Computed values

compound; space group; system; functional; remark; result; experiment
MgF2; I4/m; -; r²SCAN; -; magnetic moment per atom 0.00 μB/atom; -
Al₃AgS₅; Cm; -; r2SCANh; -; calculated energy band gap 2.82 eV; -
Al₂FeZr₆; P-62m; -; GGA-PBEsol; -; formation energy from the elements -0.32 eV atom⁻¹; -
perovskite yttrium chromite; -; -; r2SCAN+U with spin-orbit coupling; -; "canting angle 1.60 deg; weak FM moment per magnetic site 0.081 Bohr magnetons"; -
Y₃O₄Cl; R-3m; -; r2SCAN+rVV10; -; "mass per unit volume 4.91 g/cc; cohesive energy 6.95 eV atom⁻¹"; -
BaCaMn2As4; Pmn21; -; r²SCAN; -; magnetic moment per atom 0.00 μB/atom; -
double perovskite NbCrSr₂O₆; -; -; r²SCAN; -; "mass per unit volume 5.65 g/cc; energy relative to the most stable decomposition products -66 meV per atom; cohesive energy 6.14 eV atom⁻¹"; -
LuOs2; P63/mmc; -; r²SCAN; -; "shear elastic modulus 56 GPa; elastic modulus (E) 157 GPa"; -
Na2NiRh3B4; C222; -; r²SCAN; -; magnetic moment per atom 0.00 μB/atom; -
SnLaGe; Cmcm; -; r²SCAN; -; magnetic moment per atom 0.00 μB/atom; -
Hg₂Ca; P6/mmm; -; r²SCAN; -; magnetic moment per atom 0.00 μB/atom; -
Cr₂SrK₂O₈; R-3m; -; HSE; -; calculated energy band gap 4.29 eV; -
CuTaSi₂; P4/nmm; -; r²SCAN; -; V/N 13.9 Å^3/atom; -
MoAl5; P6322; -; GGA-PBE; -; magnetic moment per atom 0.00 μB/atom; -
La₃SbTe₃; Cc; -; r2SCAN+rVV10; -; V/N 32.2 Å^3/atom; -
Zr₃S₂Cl₆; P-3m1; -; GGA-PBEsol; -; V/N 24.9 Å^3/atom; -
Cu₂Li₇Cl₁₁; P-1; -; r²SCAN; -; magnetic moment per atom 0.00 μB/atom; -
C₆H₆NBr₃; P2₁/m; -; r2SCAN+D4; -; formation energy from the elements -0.10 eV atom⁻¹; -
PtTeI8; C2; -; optB86b-vdW; -; calculated minimum direct energy gap 0.14 eV; -
FeO; C2/m; -; r2SCAN+U; -; V/N 18.4 Å^3/atom; FeO (R-3m): volume = 10.07 Å³/atom (8 K, diffraction)
Zn₂SrAs₂; P-3m1; -; r2SCAN+rVV10; -; "mass per unit volume 5.54 g/cc; energy relative to the most stable decomposition products -91 meV per atom; cohesive energy 3.10 eV atom⁻¹"; -
holmium monosulfide (HoS); Fm-3m; -; GGA-PBE; -; B_0 100 GPa; -
half-Heusler BiNiGd; -; -; r²SCAN; -; V/N 22.8 Å^3/atom; -
RuNb4N3H2; P-6m2; -; r²SCAN; -; "mass per unit volume 8.57 g/cc; cohesive energy 5.99 eV atom⁻¹; N(E_F) 0.10 per eV per atom"; -
Mn₃AgRbSe₄; P2; -; r2SCAN+rVV10; -; V/N 27.8 Å^3/atom; -
Sr4SnI4; C2/m; -; r²SCAN; -; formation energy from the elements -1.57 eV atom⁻¹; -
bismuth manganite (BiMnO₃); R-3; -; r2SCAN+U; -; formation energy from the elements -1.67 eV atom⁻¹; -
BaOs2O6; Amm2; element: Os; PBEsol+U+V (U and V by linear response); -; DFT+U+V bandgap E_g (PBEsol functional) 1.73 eV; -
Lu4Ni; P21/c; -; GGA-PBE; -; magnetic moment per atom 0.00 μB/atom; -
RuAgRb₂Cl₆; C2/m; -; r2SCAN+rVV10; -; magnetic moment per atom 0.00 μB/atom; -
orthorhombic PdS2; Pbca; -; r2SCAN+rVV10, Reuss's bound at 300 K; -; bulk modulus in the Reuss approximation at T = 300 K from the r2SCAN meta-GGA 31 GPa; -
Eu₂SO₄F₂; C2/c; -; r2SCAN+rVV10; the magnetic order is undecided; magnetic moment per atom 1.56 μB/atom; -